Calculated properties

| compound | symmetry | case | functional | cell volume per atom [Å3/atom] | measured |
|---|---|---|---|---|---|
| EuHf₃Mn₄Ge₄ | Pm, monoclinic | - | PBE+U | 17.4 | - |
| Lu₂Pd₃ZnSi₄ | P4̄m2, tetragonal | - | r2SCAN | 16.5 | - |
| W₃MoN₄ | Fmm2, orthorhombic | - | PBEsol | 10.1 | - |
| C₁₈H₈N₄O₂ | C2/m, monoclinic | +2% uniaxial strain along [100] | r2SCAN+D3(BJ)-ATM | 9.7 | unstrained C18H8N4O2 (C2/m): volume = 10.04 Å³/atom (296 K, diffraction) |
| FeCo₄Ni₂ | R3m, rhombohedral | - | PBEsol | 10.5 | - |
| Ni₂AuIn₂ | P3m1, trigonal | at 16 GPa | PBEsol | 15.0 | - |
| L12 HfIr₃ | - | - | LDA | 14.8 | volume = 15.23 Å³/atom (diffraction) |
| MoFeCo4Al2 | R-3m | - | MACE-MPA-0 (machine-learned potential) | 12.1 | - |